Simulation summary

monoclinic BiVO4 (C2/m, #12)
functional: r²SCAN0
V/N: 15 Å³/atom
lab value: BiVO4 (Pbcn): volume = 13.51 Å³/atom (diffraction)

Y2Ag2Te (Amm2)
functional: MACE-MPA-0 (machine-learned potential)
V/N: 27 Å³/atom

trigonal Nb2Ru (P-3m1, #164), on the lattice of Hf2Ru
functional: DFT-r2SCAN
calculated energy band gap: 0.0 eV

hexagonal ZrRuP
functional: DFT-r2SCAN
remark: doubtful: the average over energy may be far from the value at the Fermi level itself, and can even change the other way
density of states within about 0.2 eV of the Fermi energy: 0.610 states/eV per atom

tetragonal PdCu3 (I4/mmm, #139)
functional: DFT-PBEsol
V/N: 12 Å³/atom
lab value: PdCu3 (P4/mmm): volume = 12.50 Å³/atom (diffraction)

rhombohedral GeBi2Se4 (R-3m, #166), at 1 GPa
functional: DFT (LDA)
V/N: 25 Å³/atom

hexagonal LiSr2CuBi2 (P-6m2, #187)
functional: PET-MAD-S 1.6 (machine-learned potential)
polycrystalline shear modulus in the Voigt-Reuss-Hill approximation: 26.17 GPa
modulus of elasticity (Hill average): 62.98 GPa
second-order elastic constant C11: 81.38 GPa
second-order elastic constant C12: 16.83 GPa
second-order elastic constant C13: 19.86 GPa
second-order elastic constant C33: 49.44 GPa

In4PAs2Sb (R3m)
functional: DFT-PBEsol
second-order elastic constant C44: 21.95 GPa
Voigt-Reuss-Hill Poisson ratio ν_VRH: 0.304
Vickers hardness HV from an empirical formula: 3.642 GPa
longitudinal sound velocity vl (polycrystalline): 3.963 km/s
transverse sound velocity vt of the polycrystalline aggregate: 2.104 km/s
Debye temperature derived from elastic moduli: 227.8 K

orthorhombic Ba2Hg3Ga (Pmm2, #25)
functional: DFT-r2SCAN
remark: without LO-TO splitting
ω_max(Γ): 137 cm-1

monoclinic ordered NbS1.75Se0.25 (Cm, #8)
functional: HSE06+D3(BJ)
calculated energy band gap: 0.0 eV

orthorhombic Hf3BN2 (Immm, #71), -0.75% biaxial strain in the (001) plane
functional: DFT-r2SCAN
longest B–neighbour distance in the first coordination sphere: 2.321 Å
strain perpendicular to the (001) plane: 0.392 %

ScCd3AlO6 (R3m), at 4 GPa
functional: DFT-PBEsol
V/N: 13 Å³/atom

tetragonal AgCd2InSe4 (I-42m, #121)
functional: DFT-PBEsol
V/N: 28 Å³/atom

monoclinic Sr2Zn2In2Cd3Ga (C2, #5)
functional: DFT-r2SCAN
density of states within about 0.4 eV of the Fermi energy: 0.398 states/eV per atom
highest phonon frequency at q = 0 for the cell used in the calculation: 188.0 cm-1
SrZnInGa2–SrZnInCd2 mixing energy (Imm2 endmembers as reference): 11.03 meV per atom

rhombohedral Ba4N2HI (R-3m, #166)
functional: vdW-DF3-opt2
remark: doubtful
mh* (harmonic average over directions): 1.321 m0

orthorhombic La2TeSeCl2 (Pmm2, #25)
functional: B3PW91
calculated energy band gap: 3.4 eV